formula; symmetry; case; experiment; functional; remark; result
cesium dibromoiodide; R-3m; (11-20) surface, 6.4 Å thick; -; HSE06; -; calculated band gap 3.2 eV
titanium orthosilicate; F-43m; neutral silicon monovacancy (VSi), 24-atom supercell, elemental reference states; -; r2SCAN+rVV10; doubtful: it includes the strain energy of another functional's geometry; defect formation energy 17.6 eV
Ag2 S3 Si1; Cmc2_1; -; -; HSE12s; -; "calculated smallest direct gap 2.976 eV; hole mass (harmonic mean over directions) 0.845 m_e"
In3 Pd12 Sb1; P4/mmm; neutral palladium monovacancy (VPd) (site 1 of 5), 32-atom supercell, elemental reference states; -; MACE-MPA-0 (machine-learned potential); -; defect formation energy 1.1 eV
TbTaO4; C2/c; -; b = 11.019 Å (single crystal, 300 K, single-crystal X-ray diffraction, on the paper's own axes); PBEsol; -; "lattice constant a 6.961 Å; lattice constant b 10.94 Å; lattice constant c 5.062 Å; density 9.119 g/cm³; mean distance to the nearest neighbour 1.964 Å; β of the conventional cell 130.3 °"
Fe6 Ge2 Si1; P-62m; -; -; BEEF-vdW; -; calculated band gap 0.0 eV
ordered AlP0.875As0.125; Amm2; neutral aluminum monovacancy (VAl) (site 5 of 6), cell size N_atoms = 32; -; HSE06; doubtful: the cell, or its vacuum, may be too small for this result; calculated widest gap near the Fermi level 1.305 eV
ordered Ga0.2Al0.8As; I-4m2; (100) surface, 6.0 Å thick; -; HSE06; -; "mean distance to the nearest neighbour 2.441 Å; distance between the film's outermost nuclei 4.487 Å; shortest distance between two atoms 2.422 Å"